Calculated properties

BaSr3SSe3 in Pmmm
functional: r²SCAN+D3(BJ)-ATM
formation energy: -2.4 eV atom⁻¹

Ge<sub>8</sub>S<sub>3</sub>SeTe<sub>4</sub> in R-3m, rhombohedral
functional: r²SCANh
calculated bandgap energy: 0.6 eV

AlZr3 in P63/mmc
functional: PET-OMAD-S (machine-learned potential)
volume: 20 Å^3/atom
measured: AlZr3 (Pm-3m): volume 21.18 Å³/atom (diffraction)

TaW4N5 in Amm2
functional: r²SCAN
cell parameter a: 2.885 Å
lattice parameter b: 14.36 Å
c: 4.971 Å
D<sub>calc</sub>: 15.91 g/cc
mean nearest-neighbour distance: 2.191 Å